At the DFT (PBEsol) level, FeNaO<sub>3</sub> (R-3) shows a magnetization M of 0.00 Bohr magnetons per atom.

At the r²SCAN+rVV10 level, CdBi<sub>2</sub>S<sub>4</sub> (Fd-3m) shows a magnetization M of 0.00 Bohr magnetons per atom.

According to HSE06 hybrid DFT, TiLu<sub>2</sub>O<sub>5</sub> (Pnma) has a magnetization M of 0.00 Bohr magnetons per atom.

At the r²SCAN+U level, PdNiNa<sub>2</sub>F<sub>6</sub> (Pc) shows a magnetization M of 0.00 Bohr magnetons per atom.

According to r2SCAN meta-GGA, CuHf2N2 (I4/mmm) (no spin) has a ΔE<sub>f</sub> of -1.37 eV/atom.

According to r2SCAN meta-GGA, PaCs<sub>3</sub>O<sub>4</sub> (P4/mmm) has a mass per unit volume of 5.78 g/cc, an E<sub>hull</sub> (compound itself excluded from the hull) of 12 meV atom⁻¹ and a cohesive energy of 5.01 eV/atom.

According to DFT (PBE), RuHoSr<sub>2</sub>O<sub>6</sub> (P2<sub>1</sub>/c) (remark: 4f moments left out) has a maximum local magnetic moment of 1.48 μ_B, a spontaneous magnetization of 0.00 T and an energetic preference for ferromagnetism over the lowest-lying alternative ordering of -60 meV per magnetic atom. When it is measured, the ordered moment is 6.66 μB (powder, for Ho, 10 K, neutron diffraction).

According to r2SCAN meta-GGA, Sn<sub>2</sub>Hg<sub>2</sub>Ba (P6<sub>3</sub>/mmc) has an average volume per atom of 32.6 Å^3/atom.

According to r²SCAN+U, V3O4 (I41md) has a mass per unit volume of 4.77 g/cc.

At the DFT (PBE) level, PbK<sub>4</sub>O<sub>4</sub> (P-1) shows a ΔE<sub>f</sub> of -1.26 eV/atom.

At the HSEsol level, BiNaCs<sub>2</sub>O<sub>3</sub> (R3m) shows a calculated minimum vertical gap between the valence and conduction bands of 3.69 eV, a mass per unit volume of 4.64 g/cc and an E<sub>hull</sub> (compound itself excluded from the hull) of 83 meV atom⁻¹.

According to r2SCAN meta-GGA, Zr<sub>2</sub>GdB<sub>6</sub> (P6/mmm) has a maximum local magnetic moment of 7.06 μ_B, a spontaneous magnetization of 0.86 T, an absolute spin polarisation at the Fermi level of 9 % and an energetic preference for ferromagnetism over the lowest-lying alternative ordering of 1 meV per magnetic atom.

According to r2SCAN meta-GGA, AuLaGe (I4<sub>1</sub>md) has a magnetization M of 0.00 Bohr magnetons per atom.

According to DFT (PBE), MnNa<sub>2</sub>TeO<sub>6</sub> (P2<sub>1</sub>/c) has a calculated band gap E<sub>g</sub> of 0.64 eV.

According to r²SCAN+rVV10, SrBa<sub>3</sub>B<sub>8</sub>O<sub>16</sub> (Pnc2) has a shear modulus μ of 32 GPa and a modulus of elasticity in tension of 84 GPa.

According to r2SCAN meta-GGA, Cr<sub>2</sub>LiF<sub>6</sub> (Pc) has a ΔE<sub>f</sub> of -3.00 eV/atom.

At the HSE06 hybrid DFT level, LuKTe<sub>2</sub> (R-3m) shows an average volume per atom of 34.7 Å^3/atom.

According to r2SCAN meta-GGA, Nb2V4ZnAl (P4/mmm) has a volumetric elastic modulus of 138 GPa, a shear modulus μ of 68 GPa and a modulus of elasticity in tension of 176 GPa.

According to DFT (PBE), NbRhSr<sub>2</sub>O<sub>6</sub> (P2<sub>1</sub>/c) has a magnetization M of 0.00 Bohr magnetons per atom.

According to r²SCAN+rVV10, Cs2LiScBr6 (Fm-3m) has a calculated minimum vertical gap between the valence and conduction bands of 3.41 eV.

According to HSE06 hybrid DFT, Hf<sub>3</sub>Cs<sub>4</sub>Se<sub>14</sub> (C2/c) has a calculated minimum vertical gap between the valence and conduction bands of 2.49 eV.

According to r²SCAN+rVV10, Cr<sub>2</sub>CsOS<sub>2</sub> (Pmma) has a ΔE<sub>f</sub> of -1.51 eV/atom.

At the HSE06 hybrid DFT level, CdNiF5 (C2/c) shows a ΔE<sub>f</sub> of -2.10 eV/atom.

At the r2SCAN meta-GGA level, Sr2TaMoO6 (P4/mbm) shows a mass per unit volume of 7.02 g/cc, an E<sub>hull</sub> (compound itself excluded from the hull) of 35 meV atom⁻¹, a cohesive energy of 6.37 eV/atom and a DOS at the Fermi level of 0.11 per eV per atom.

At the r²SCAN+U level, CoCsO<sub>2</sub> (I4<sub>1</sub>22) shows a mass per unit volume of 4.96 g/cc.

At the HSE06 hybrid DFT level, SnSrBaS<sub>4</sub> (Ama2) shows a calculated band gap E<sub>g</sub> of 3.52 eV.

According to DFT (PBE), ScPtSn (P-62c) has an average volume per atom of 19.8 Å^3/atom. As measured, it has a volume of 19.13 Å³/atom (diffraction).

According to r2SCAN meta-GGA, Li<sub>2</sub>VSiO<sub>5</sub> (lithium vanadyl silicate) (P4/nmm) has a shear modulus μ of 67 GPa and a modulus of elasticity in tension of 169 GPa.

According to HSE06 hybrid DFT, RuScSr<sub>2</sub>O<sub>6</sub> (C2/m) has a calculated minimum vertical gap between the valence and conduction bands of 2.28 eV.

At the HSE06 hybrid DFT level, CsSbAsF7 (P21) shows a calculated minimum vertical gap between the valence and conduction bands of 5.93 eV.

At the r²SCAN+rVV10 level, WOsLiO<sub>6</sub> (R3) shows a magnetization M of 0.00 Bohr magnetons per atom.

At the HSEsol level, InP (indium phosphide) shows an average volume per atom of 25.1 Å^3/atom. Experimentally, it has a volume of 25.27 Å³/atom (diffraction).